NaZnFe2(PO4)3 (P212121): theory against experiment

Volume: calculated: r2SCAN+U 12.3 Å³/atom | measured: 12.41 Å³/atom (293 K, diffraction)